TiO2-II (Pbcn, No. 60), -1% (100) biaxial strain by LDA (remark: doubtful) => effective mass of electrons 2.02 m_0 [experimental value: unstrained TiO2 (anatase, I41/amd): electron mass = 1 m_e (smallest effective mass, slightly oxygen-deficient)]
BaCaGa2Bi2 (P2/m), +1.2% uniaxial strain along [100] by PET-MAD-S 1.6 (machine-learned potential) => strain energy per atom 0.573 meV atom⁻¹, uniaxial tensile stress (negative in compression) 0.486 GPa
ordered In0.5Ga0.5N (P3m1, No. 156) by r2SCAN => directional harmonic mean hole mass ⟨1/mh*⟩⁻¹ 0.252 m_0
PtSSe (C2/m), +4.5% biaxial strain in the (010) plane by PBE+D3(BJ) => average volume per atom 20 Å3/atom
NaLiMn2S4 (Pmm2, No. 25), -0.5% (001) biaxial strain by SevenNet-l3i5 (machine-learned potential) (remark: not the ground state) => average volume per atom 18 Å3/atom
Ba2CaSn3O9 (P-3m1, No. 164) by LDA (remark: doubtful: it includes the strain energy of another functional's geometry) => ΔHf -2.5 eV per atom
MnCd3 (P4/mmm, No. 123), +2.25% [100]/[001] shear strain by BLYP => net magnetization 0.0 Bohr magnetons per atom
stishovite (SiO2) (P4_2/mnm, No. 136), -3% [100] uniaxial strain by non-SCC DFTB (tight binding) => strain energy per atom 6.619 meV atom⁻¹, uniaxial tensile stress (negative in compression) -9.466 GPa
TiZrCN (P4/mmm, No. 123), +3% strain along [100], no Poisson relaxation by SevenNet-0 (machine-learned potential) => strain energy per atom 12.75 meV atom⁻¹, uniaxial tensile stress (negative in compression) 11.54 GPa
WMoSe3Te (P3m1, No. 156), -1.5% [1-100] uniaxial strain by PET-OMat-S+D3(BJ) (machine-learned potential) => average volume per atom 21 Å3/atom
HfWTi2Si4 (Pm), -3% biaxial strain in the (001) plane by PET-MAD-S 1.6 (machine-learned potential) => average volume per atom 15 Å3/atom
Rb2Na2PBr (P4mm, No. 99) by LDA (remark: without LO-TO splitting) => top zone-centre optical mode 260 cm^-1
3R-MoSSe (R3m) by RPBE => calculated energy band gap 0.8 eV [experimental value: MoSSe (Janus 1H monolayer, P3m1): optical gap = 1.75 eV (monolayer, 77 K, photoluminescence)]
MnNi3Al2 (P4/mmm) by r2SCAN => DOS near EF (about ±0.2 eV) 0.493 states/eV per atom, spin polarization around the Fermi energy -28.69 %, maximum atom-resolved spin moment 3.750 μ_B
H2TaBiS6 (R3, No. 146) by PBE (remark: doubtful: it includes the strain energy of another functional's geometry) => ΔHf 0.0 eV per atom
WMo3 (C2/m), -0.5% biaxial strain in the (010) plane by PET-OMat-S (machine-learned potential) => average volume per atom 16 Å3/atom